DFT results

[DFT-PBEsol] Li₄BaMgSi₂ (Pmm2, #25): volume = 20.5 Å³/atom
[DFT-PBEsol] zinc-blende BP (F-43m), +3% biaxial strain in the (001) plane: density = 2.871 g/cm³, mean distance to the nearest neighbour = 1.988 Å, shortest distance from B to its first shell of neighbours = 1.988 Å, longest distance from B to its first shell of neighbours = 1.988 Å, strain normal to the (001) plane = -1.406 % [experiment: unstrained BP (sphalerite, F-43m): density 2.97 g/cm³ (theoretical (X-ray) density)]
[DFT-r2SCAN] Ca₆Mn₃FeO₁₂ (R32, #155): largest spin moment on one atom = 4.400 μB
[rev-vdW-DF2] VBiCl (P3m1, #156): density = 7.256 g/cm³, mean distance to the nearest neighbour = 2.562 Å, lattice constant a = 3.316 Å, lattice constant c = 7.099 Å, mean distance from the V site to its 3 nearest neighbours = 2.393 Å
[DFT-r2SCAN] BAlN2 (P3m1): hole mass (harmonic mean over directions) = 0.789 m_e
[DFT (LDA)] GeSb₂Se₄ (R3̄m, #166) (remark: doubtful: it includes the strain energy of another functional's geometry): energy relative to the I-4m2 structure = 86.56 meV/atom
[HSE06@PBE] InGa₂AlO₆ (Cm, #8), +2% uniaxial deformation along [001]: calculated band gap = 3.58 eV
[PBE+U] CoNiF₆ (P4₂nm, #102): lattice constant a = 4.649 Å, lattice constant c = 8.669 Å
[DFT-PBEsol] baddeleyite-type TiO₂: volume = 9.5 Å³/atom [experiment: volume 8.68 Å³/atom (diffraction)]
[MACE-MPA-0 (machine-learned potential)] Pb₂GeSSe₂ (Immm, #71): lowest optical phonon at the zone centre (negative if imaginary) = -131.5 cm⁻¹
[RPBE] TiMoN₂ (P4/mmm, #123): bulk modulus = 292 GPa
[DFT-PBE] BaSrAs (I4/mmm, #139): volume = 35.8 Å³/atom
[DFT (LDA)] Ni9Sn2Sb (I4/mmm), +1.5% uniaxial strain along [100] (remark: doubtful: the average over energy may be far from the value at the Fermi level itself, and can even change the other way): density of states within about 0.4 eV of the Fermi level = 0.900 states/eV per atom
[DFT-PBEsol] TiHfO₄ (Pnc2, #30): static dielectric constant = 32.9 [experiment: TiHfO4 (Pbcn): static permittivity 33.3 (ceramic, quenched (high) form)]
[DFT (LDA)] InB₃N₄ (Pmm2, #25) (remark: doubtful: the gap is so narrow that the bands may be crossed or inverted): calculated smallest direct gap = 0.082 eV
[DFT-r2SCAN] Hg₂Cd₃S₂Se₃ (R3m, #160): calculated smallest direct gap = 0.211 eV